Simulation summary

crystal, symmetry, case, theory, remark, result, experimental value
AuNi₂Sn, "Cmcm, No. 63", -1.2% biaxial strain in the (001) plane, vdW-DF-C09, -, electronic density of states near the Fermi level (within about 0.2 eV) 0.533 states/eV per atom, -
C₃NbTa₂, "Ima2, No. 46", -, MACE-MPA-0 (machine-learned potential), -, average volume per atom 12.4 Å3/atom, -
CuGa₂LiS₄, "Fmm2, No. 42", -, GGA-PBEsol, -, E − E(I4̄ ordering) 12.26 meV atom⁻¹, -
CdSO4, I-4, -, MACE-MPA-0 (machine-learned potential), -, average volume per atom 19.0 Å3/atom, CdSO4 (Pmn21): volume = 12.12 Å³/atom (diffraction)
PSbSnZn₂, "P4mm, No. 99", -, GGA-PBE, -, average volume per atom 25.2 Å3/atom, -
ordered CdS₀.₅Se₀.₅, "P3m1, No. 156", -, GGA-PBEsol, -, enthalpy of formation -0.58 eV per atom, -
RuSiV, "F4̄3m, No. 216", -, GGA-PBEsol, -, electronic density of states near the Fermi level (within about 0.2 eV) 1.484 states/eV per atom; ⟨v_F⟩ 2.314 10⁵ m/s; polycrystalline shear modulus in the Voigt-Reuss-Hill approximation 38.61 GPa; Young's modulus E in the Hill approximation 108.8 GPa; single-crystal elastic constant C11 237.7 GPa; single-crystal elastic constant C12 179.8 GPa, -
Co₇Fe₂Ni, "P3m1, No. 156", -, GGA-PBEsol, -, net spin moment 1.67 μB per atom, -
ordered W₀.₇₅Mo₀.₂₅S₂, -, free-standing 2D crystal, GGA-PBEsol, -, valence band maximum below the vacuum level 5.80 eV, -
hafnium germanate, "P4̄m2, No. 115", at 8 GPa, GGA-PBE, -, electron effective mass 0.26 m_0, -
TiMoN2, P-3m1, -, PET-OMAD-S (machine-learned potential), -, bulk modulus B_0 305 GPa, -
Al₂CuNi₂Ru, "P4̄m2, No. 115", -, MACE-MPA-0 (machine-learned potential), without LO-TO splitting, highest optical phonon frequency at Γ 367 cm⁻¹, -
HfZrGe2O8, P2, +2.25% shear strain between [010] and [001], GGA-PBEsol, doubtful, directional harmonic mean hole mass ⟨1/m_h*⟩⁻¹ 1.665 m_0, -
AsBiGa₂, "P4̄m2, No. 115", -, r²SCAN, -, average volume per atom 22.7 Å3/atom, -
Br₂CdCl₂Zn, "Cm, No. 8", +3% biaxial strain in the (100) plane, HSE06@PBE, -, theoretical band-gap energy 4.07 eV, -
Fe₂Mn, "C2/m, No. 12", -, GGA-PBEsol, -, average volume per atom 10.5 Å3/atom, -